First-principles data

formula, space group, system, functional, remark, result, expt.
tetragonal Cs₂MgH₄, "I4/mmm, no. 139", -, AM05, -, K0 15 GPa, -
SO3, Ama2, -, rev-vdW-DF2, doubtful, reciprocal of the direction-averaged inverse hole effective mass 2.971 m_0, -
orthorhombic Cr₃C₂, "Cmcm, no. 63", "+2.4% uniaxial strain along [010], other dimensions held", r²SCAN, -, mean nearest-neighbour (NN) spacing 1.966 Å; shortest center-to-vertex distance in the Cr coordination polyhedron 1.939 Å; largest Cr–ligand distance in the first coordination shell 2.153 Å, -
C16H8Br8GaS4Se8, C2/c, -0.5% uniaxial strain along [001], r2SCAN+D3(BJ), -, V/N 18.7 A^3/atom, "unstrained C16H8Br8GaS4Se8 (C2/c): volume = 19.03 Å³/atom (293 K, diffraction)"